First-principles data

Formula, Symmetry, System, Method, Remark, Result, measured
Ti4TaW13, P3m1, close pair, vdW-DF-cx, -, average DOS within approximately ±0.4 eV of the Fermi level 0.789 states/eV per atom, -
Se3SiY4, No. 139, "neutral Si vacancy, 32-atom cell", HSE06, -, average DOS within approximately ±0.4 eV of the Fermi level 0.359 states/eV per atom, -
Mn3Sn2Se2, R-3m, "Sb substituting for Sn (12-fold site), 1 in 8", MACE-MPA-0 (machine-learned potential), -, substitution energy E_sub 0.22 eV, -
Ru9Sb8Zn7, No. 225, "As substitutional on Sb (4-fold site), 1 in 8", r2SCAN, -, "lattice parameter a 11.84 Å; doped-site bond distance d_avg, averaged over the 4 nearest neighbours 2.489 Å; relative change in mean atomic volume -1.645 %", -
Mo4ReS5Se5, No. 1, -, r²SCAN+D3(BJ), -, average DOS within approximately ±0.4 eV of the Fermi level 0.436 states/eV per atom; spin polarization ratio near the Fermi energy 7.91 %; highest spin magnetic moment among all atomic sites 0.416 μ_B, -
Mo5Nb, No. 12, -, r2SCAN, -, Debye temperature from elastic constants 453.5 K, -
ordered Ba0.75Ca0.25Se, No. 65, "As substitutional on Se (next to 5 Ba and 1 Ca), 1 in 16", PBEsol, -, total spin magnetic moment of the cell 1 μ_B, -
AlHfInTi, No. 99, "neutral In vacancy, 32-atom cell", r²SCAN+SOC, -, average DOS within approximately ±0.4 eV of the Fermi level 0.746 states/eV per atom, -
Cs4Cl3Br, I4/mmm, "(100) surface, 10.5 Å film", PBEsol+D3, -, E_vac − E_CBM 1.24 eV, -
AlClHgS, No. 156, -, r²SCAN+D3(BJ)-ATM, doubtful: it relaxed to a cell whose proportions differ from the given one's by over 8%, electron effective mass 0.34 m₀, -
As2MgNi4, No. 136, -, SevenNet-l3i5 (machine-learned potential), -, formation energy -0.37 eV per atom, -
MoS3TeW, No. 160, "Bi substitutional on Te, 1 in 4", r²SCAN+D3(BJ), "doubtful: the moment doesn't fit the electron count, so bands are partly filled on this k-mesh", total spin magnetic moment of the cell 0.625 μ_B; highest spin magnetic moment among all atomic sites 0.100 μ_B, -
Ni2PdZn3, No. 123, "(110) slab, 7.8 Å film", rev-vdW-DF2, doubtful: it includes the strain energy of another functional's geometry, surface energy per unit area 1.73 J/m2, -
Ag2CaGeS4, No. 23, "(100) slab, 16.9 Å film", rev-vdW-DF2, -, E_vac − E_CBM 4.93 eV, -
Zn2CdHgTe2Se2, C2, -, PBEsol, -, hole eff. mass (directional harmonic avg.) 0.096 m₀; Zn2CdHgSe4–Zn2CdHgTe4 mixing energy (I-42m endmembers as reference) 7.740 meV/atom, -
AsCuIn2Te2, No. 119, "neutral As vacancy, 30-atom cell, from the pure elements", HSE06, doubtful: it includes the strain energy of another functional's geometry, ΔEf 3.25 eV, -
CdSb2Sn, No. 122, -, PET-MAD-S 1.6 (machine-learned potential), -, Hill shear modulus 19.04 GPa; aggregate Young's modulus Y (VRH) 49.68 GPa; elastic modulus C11 59.19 GPa; elastic modulus C12 35.20 GPa; elastic modulus C13 33.88 GPa; elastic modulus C33 57.17 GPa, -
copper(II) metasilicate, No. 51, "Fe substitutional on Si, 1 in 6", BEEF-vdW, not the ground state, theoretical largest Eg near the Fermi energy 0.550 eV; theoretical gap between the highest occupied and lowest unoccupied levels 0.000 eV, "undoped CuSiO3 (dehydrated dioptase, R-3): band gap 3.52 eV (powder, 300 K, UV-VIS reflectance)"
CrS8Sb3, No. 166, "two-dimensional structure, 2 layers", r²SCAN+rVV10, -, average DOS within approximately ±0.2 eV of the Fermi level 0.268 states/eV per atom; spin polarization ratio near the Fermi energy -3.97 %; highest spin magnetic moment among all atomic sites 2.541 μ_B, -
Pt2Cu, -, "(001) film, about 11 Å thick, with Ni for the outermost Pt", HSE06, -, net spin moment 0.34 μ_B/atom, -
Ba5Bi2P, P-1, -, PBEsol, -, average DOS within approximately ±0.4 eV of the Fermi level 0.621 states/eV per atom, -
InAlS3, Cmc21, -, r²SCAN+D3(BJ), -, hole eff. mass (directional harmonic avg.) 0.914 m₀, -
CuMgS4Sn, No. 74, "neutral S vacancy (next to 1 Cu, 2 Mg and 1 Sn), 28-atom cell", r2SCAN, -, average DOS within approximately ±0.4 eV of the Fermi level 0.536 states/eV per atom, -
Sb6Se2Te7, No. 1, "Sn substitutional on Sb (site 6 of 6), 1 in 12", vdW-DF-cx, doubtful: it includes the strain energy of another functional's geometry, substitution energy E_sub -0.27 eV, -